Q: What does r2SCAN meta-GGA give for Al3As2Sb (space group #21)?
A: The volume per atom is 25.0 Å³/atom.

Task: estimate the optB88-vdW result for Hf3NbTi2N6 (space group C2/m).
Answer: volume per atom 10.8 Å³/atom

Q: What does r2SCAN meta-GGA give for α-Si3N4 (space group #159)?
A: The volume per atom is 10.4 Å³/atom.
In experiments on it, the volume is 10.49 Å³/atom (diffraction).

Q: What does r2SCAN meta-GGA give for ordered NaAuTe0.5Se0.5 (space group #99) (at 0.5 GPa)?
A: The volume per atom is 23.0 Å³/atom.